Computed values

When Cd2P2Sr (P-3m1) is measured, the band gap is 1.29 eV (a direct gap, at 298 K, by photoluminescence, on a powder).
Task: estimate the hybrid DFT (HSE06) result for Cd2P2Sr (No. 164).
Answer: calculated lowest direct bandgap 1.517 eV

Task: estimate the HSE06+D3(BJ) result for As2S2Se (No. 166) (on the lattice of Sc2S2Se).
Answer: electron band mass 0.18 m₀